DFT results

Within DFT-r2SCAN, AlMoTi2N2 in Imm2 (pressurized to 4 GPa) is found to have a volume per atom of 11.8 A^3/atom.
AgPt6Mg in Fm-3m was studied in PET-OMAD-S (machine-learned potential), where its lowest zone-centre optic mode frequency (negative when imaginary) equals 92.94 cm^-1.
Within DFT-PBEsol, Al3PAs2 in P3m1 is found to have a calculated lowest direct bandgap of 1.664 eV.
Within DFT-r2SCAN, Bi2Sr2O7 in Imma is found to have a volume per atom of 15.2 A^3/atom.
Within DFT-HSE06, Ga2NiRhLa in I-4m2 is found to have a bulk elastic modulus of 103 GPa.
Within DFT-PBEsol, La3O4At in P4/mmm (remark: doubtful) is found to have a hole eff. mass (directional harmonic avg.) of 2.303 mₑ.
Within optB88-vdW, ZnCa4Ba in P4/mmm is found to have an electronic density of states near the Fermi level (within about 0.4 eV) of 1.127 states/eV per atom.
Au2TaMg in P4/mmm (using the MgTaIr2 cell parameters) was studied in DFT-r2SCAN, where its electrical resistivity at 300 K equals 14.3 uOhm cm.
AlZn2SbSO5 in P1 was studied in DFT-PBEsol, where its bulk elastic modulus equals 127 GPa.
Within DFT-r2SCAN, CuRuHfSi2 in I-4m2 (+1.5% (001) biaxial strain) is found to have a lowest zone-centre optic mode frequency (negative when imaginary) of 109.0 cm^-1.
Within DFT-r2SCAN, CaInAlS4 in Cmcm (remark: without LO-TO splitting) is found to have an ω_max(Γ) of 467 cm^-1.
Within optB88-vdW, Al2AuBa2 in R-3m is found to have an E_f of -0.45 eV per atom.
Within r2SCAN+D4, AgCuF6 in R-3 is found to have a magnetization M of 0.00 μB per atom.
Within DFT-r2SCAN, Al2CO (aluminium monoxycarbide) in I-42d is found to have an electron effective mass m* of 0.38 mₑ.
Within DFT-PBEsol, AgCuNi2O4 in P-6m2 is found to have a density of 6.897 g/cm³, a mean nearest-neighbour distance of 1.905 Å, a unit-cell parameter a of 2.900 Å, a c of 11.66 Å and a ⟨d⟩ from the Ni site to its 6 NNs of 1.935 Å.
Within DFT-PBEsol, SrCdO2 in Pnma is found to have a bulk elastic modulus of 104 GPa.
Sc2Zn3O6 in R3m was studied in r2SCAN+rVV10, where its E_f equals -2.60 eV per atom.
Ag3CuNi in Cm (pressurized to 8 GPa) was studied in EAM (force field), where its lowest zone-centre optic mode frequency (negative when imaginary) equals 113.4 cm^-1.
Measurements on unstrained MgSiP2 (chalcopyrite, I-42d) find a band gap of 2.34 eV (UV-vis-NIR transmittance). Within DFT-PBEsol, chalcopyrite magnesium silicon diphosphide (sheared by +0.75% between the [100] and [001] axes) is found to have a calculated Eg of 1.14 eV.
Hf3SeS2 in Cmcm was studied in DFT-PBEsol, where its volume per atom equals 17.2 A^3/atom.
Within DFT-r2SCAN, BaLa2YRu in P4/mmm (remark: doubtful) is found to have a c-axis resistivity scaling figure of merit (ρ0λ) of 22.00 10⁻¹⁶ Ω m².
Within DFT-PBEsol, OsGe in P2_13 is found to have a calculated Eg of 0.35 eV.
Al2TeSe4 in I4/m was studied in DFT-PBEsol, where its volume per atom equals 25.1 A^3/atom.
Ga3Zn in I4/mmm was studied in OFR2 (remark: doubtful: it includes the strain energy of another functional's geometry), where its E_f equals 0.12 eV per atom.
ordered Sn0.25Ge0.75S2 in P1 was studied in DFT-PBEsol, where its bulk elastic modulus equals 19 GPa.
GaInTi6N2 in Fm-3m was studied in LAK, where its electronic density of states near the Fermi level (within about 0.4 eV) equals 1.111 states/eV per atom.
In experiments on unstrained Ta2O5 (Pmmm), the volume is 12.73 Å³/atom (diffraction). Ta2O5 (ditantalum pentoxide) in Cmmm (+2% (001) biaxial strain) was studied in DFT-r2SCAN, where its volume per atom equals 14.3 A^3/atom.
Li2GeSe2Te in Imm2 (+1.5% (001) biaxial strain) was studied in DFT-PBEsol, where its ΔE vs. the undeformed cell equals 1.328 meV/atom and its ⟨σ∥⟩ (tension positive) equals 0.559 GPa.
Li2PbF6 (lithium hexafluoroplumbate(IV)) in P-31m was studied in DFT (LDA), where its electron effective mass m* equals 0.81 mₑ.
Within PET-OMat-S (machine-learned potential), Li3H3N2 in Pm is found to have a volume per atom of 8.3 A^3/atom.
CuMgCsSe2 in Cmme was studied in DFT-r2SCAN, where its volume per atom equals 29.0 A^3/atom.
Within DFT-HSE06, TaNbAg in P4/nmm is found to have a volume per atom of 17.7 A^3/atom.